compound & space group & case & method & result & expt. \\
\hline
ordered Hf0.5Ti0.5IrSi2 & Pm, No. 6 & - & DFT-PBEsol & unit-cell parameter a 4.687 Å; b-axis lattice constant 3.865 Å; length of lattice vector c 6.405 Å; ρ 10.35 g/cm3; average nearest-neighbor distance ⟨dNN⟩ 2.419 Å; angle between the a and c axes of the conventional cell 90.91 ° & - \\
Ti3Co5B2 & P4/mbm & - & DFT-PBE & unit-cell parameter a 8.441 Å; length of lattice vector c 3.046 Å & a = 8.489, c = 3.038 Å (diffraction) \\
strontium chromium arsenide SrCr2As2 & I4/mmm, No. 139 & - & DFT-PBE & unit-cell parameter a 3.926 Å; length of lattice vector c 13.10 Å; ρ 5.615 g/cm3; average nearest-neighbor distance ⟨dNN⟩ 2.647 Å; shortest Cr–neighbor distance in the first coordination shell 2.490 Å; largest Cr–ligand distance in the first coordination shell 2.776 Å & a = 3.918, c = 13.05 Å \\
NbMo3C2N2 & P3m1, No. 156 & - & DFT-PBEsol & unit-cell parameter a 2.890 Å; length of lattice vector c 11.36 Å; ρ 8.748 g/cm3; average nearest-neighbor distance ⟨dNN⟩ 2.170 Å; shortest C–neighbor distance in the first coordination shell 2.148 Å; largest C–ligand distance in the first coordination shell 2.234 Å & - \\
Mo2Se3Te & P-3m1 & - & PBE+D3(BJ) & unit-cell parameter a 3.331 Å; length of lattice vector c 25.95 Å; ρ 7.411 g/cm3; average nearest-neighbor distance ⟨dNN⟩ 2.561 Å & - \\
ordered MoS0.5Se1.5 & P3m1, No. 156 & (0001) biaxial strain, ε = +0.75% & PBE+D3(BJ) & unit-cell parameter a 3.270 Å; length of lattice vector c 12.52 Å; ρ 6.601 g/cm3; average nearest-neighbor distance ⟨dNN⟩ 2.491 Å; shortest Mo–neighbor distance in the first coordination shell 2.418 Å; largest Mo–ligand distance in the first coordination shell 2.535 Å & - \\
ordered InP0.25As0.5Sb0.25 & Amm2, No. 38 & - & DFT-PBEsol & unit-cell parameter a 4.344 Å; b-axis lattice constant 8.709 Å; length of lattice vector c 12.29 Å; ρ 5.441 g/cm3; average nearest-neighbor distance ⟨dNN⟩ 2.617 Å; shortest As–neighbor distance in the first coordination shell 2.611 Å & - \\
tantalum niobium selenide TaNbSe5 & Cmcm, No. 63 & at 1 GPa & DFT (r2SCAN) & unit-cell parameter a 9.613 Å; b-axis lattice constant 11.67 Å; length of lattice vector c 9.629 Å; ρ 4.113 g/cm3; average nearest-neighbor distance ⟨dNN⟩ 2.422 Å; shortest Nb–neighbor distance in the first coordination shell 2.383 Å & - \\
intermetallic MnFePt2Ni4 & C2/m, No. 12 & uniaxially strained by +2.25% along [001] & DFT-PBE & unit-cell parameter a 8.976 Å; b-axis lattice constant 5.314 Å; length of lattice vector c 5.331 Å; ρ 11.94 g/cm3; average nearest-neighbor distance ⟨dNN⟩ 2.608 Å; shortest Fe–neighbor distance in the first coordination shell 2.608 Å & - \\
Zr3CN & R3c, No. 161 & (0001) biaxial strain, ε = +1% & DFT-PBEsol & unit-cell parameter a 5.713 Å; length of lattice vector c 15.70 Å; ρ 6.730 g/cm3; average nearest-neighbor distance ⟨dNN⟩ 2.273 Å; shortest Zr–neighbor distance in the first coordination shell 2.267 Å; largest Zr–ligand distance in the first coordination shell 2.324 Å & - \\
titanium platinum silicide TiPtSi2 & Pm, No. 6 & uniaxially strained by +3% along [100] & DFT-PBEsol & unit-cell parameter a 5.760 Å; b-axis lattice constant 3.268 Å; length of lattice vector c 12.92 Å; ρ 8.168 g/cm3; average nearest-neighbor distance ⟨dNN⟩ 2.498 Å; shortest Ti–neighbor distance in the first coordination shell 2.529 Å & - \\
titanium carbide Ti4C3 & R3m, No. 160 & - & DFT-PBEsol & unit-cell parameter a 3.062 Å; length of lattice vector c 29.22 Å; ρ 4.775 g/cm3; average nearest-neighbor distance ⟨dNN⟩ 2.082 Å; shortest C–neighbor distance in the first coordination shell 2.048 Å; largest C–ligand distance in the first coordination shell 2.218 Å & - \\
iridium platinum nickel silicide IrPt2NiSi4 & Pm, No. 6 & (100) biaxial strain, ε = +1.5% & DFT-PBE & unit-cell parameter a 5.381 Å; b-axis lattice constant 3.589 Å; length of lattice vector c 6.083 Å; ρ 10.65 g/cm3; average nearest-neighbor distance ⟨dNN⟩ 2.409 Å; shortest Si–neighbor distance in the first coordination shell 2.375 Å & - \\
intermetallic HoNiCu5 & Pnma, No. 62 & - & DFT-PBE & unit-cell parameter a 7.990 Å; b-axis lattice constant 4.913 Å; length of lattice vector c 10.08 Å & - \\
GeSSe & P3m1, No. 156 & - & PBE+D3(BJ) & unit-cell parameter a 3.512 Å; length of lattice vector c 5.842 Å; ρ 4.888 g/cm3; average nearest-neighbor distance ⟨dNN⟩ 2.480 Å & GeSSe (α): density 4 g/cm³ \\
Cu6TeSe5 & P3m1 & +1% biaxial strain in the (0001) plane & DFT-PBE & unit-cell parameter a 4.081 Å; length of lattice vector c 17.82 Å; ρ 5.838 g/cm3; average nearest-neighbor distance ⟨dNN⟩ 2.430 Å; shortest Cu–neighbor distance in the first coordination shell 2.375 Å; largest Cu–ligand distance in the first coordination shell 2.542 Å & - \\
cesium barium tin iodide Cs2BaSnI6 & P4/m, No. 83 & (001) biaxial strain, ε = -1% & DFT-PBEsol & unit-cell parameter a 8.633 Å; length of lattice vector c 6.573 Å; ρ 4.350 g/cm3; average nearest-neighbor distance ⟨dNN⟩ 3.305 Å; shortest I–neighbor distance in the first coordination shell 3.089 Å; largest I–ligand distance in the first coordination shell 3.341 Å & - \\
GaBP2 & P-4m2, No. 115 & at 10 GPa & DFT-PBEsol & unit-cell parameter a 3.379 Å; length of lattice vector c 5.030 Å; ρ 4.121 g/cm3; average nearest-neighbor distance ⟨dNN⟩ 2.049 Å; shortest Ga–neighbor distance in the first coordination shell 2.240 Å; largest Ga–ligand distance in the first coordination shell 2.240 Å & - \\
gamma′-Fe4C & Pm-3m, No. 221 & - & DFT-PBE & unit-cell parameter a 3.762 Å; ρ 7.342 g/cm3; average nearest-neighbor distance ⟨dNN⟩ 2.037 Å; shortest Fe–neighbor distance in the first coordination shell 1.881 Å; largest Fe–ligand distance in the first coordination shell 2.660 Å & - \\
RbLaTiO4 & I4mm & - & DFT-PBEsol & unit-cell parameter a 3.680 Å; length of lattice vector c 16.76 Å; ρ 4.920 g/cm3; average nearest-neighbor distance ⟨dNN⟩ 2.175 Å & - \\
cobalt platinum palladium silicide CoPtPd2Si4 & Pm, No. 6 & uniaxially strained by -0.75% along [001] & DFT-PBE & unit-cell parameter a 5.515 Å; b-axis lattice constant 3.466 Å; length of lattice vector c 5.963 Å; ρ 8.438 g/cm3; average nearest-neighbor distance ⟨dNN⟩ 2.372 Å; shortest Pd–neighbor distance in the first coordination shell 2.419 Å & - \\
KTaO3 & Pm-3m & +1.6% biaxial strain in the (111) plane & DFT-PBEsol & unit-cell parameter a 4.017 Å; ρ 6.870 g/cm3; average nearest-neighbor distance ⟨dNN⟩ 2.170 Å; shortest K–neighbor distance in the first coordination shell 2.813 Å; largest K–ligand distance in the first coordination shell 2.867 Å; strain component in the direction normal to (111) -1.274 % & unstrained KTaO3 (Pm-3m): a = 3.989 Å (single crystal); unstrained KTaO3 (cubic perovskite, Pm-3m): density 7.012 g/cm³ \\
yttrium aluminum oxide Y3AlO6 & R3, No. 146 & (0001) biaxial strain, ε = +1.6% & DFT-PBEsol & unit-cell parameter a 5.608 Å; length of lattice vector c 13.93 Å; ρ 5.114 g/cm3; average nearest-neighbor distance ⟨dNN⟩ 2.047 Å; shortest O–neighbor distance in the first coordination shell 1.955 Å; largest O–ligand distance in the first coordination shell 2.350 Å & - \\
AlB3N4 & Pmm2 & at 4.5 GPa & PBE+D3(BJ) & unit-cell parameter a 2.628 Å; b-axis lattice constant 5.855 Å; length of lattice vector c 4.690 Å; ρ 2.656 g/cm3; average nearest-neighbor distance ⟨dNN⟩ 1.494 Å; shortest N–neighbor distance in the first coordination shell 1.362 Å & - \\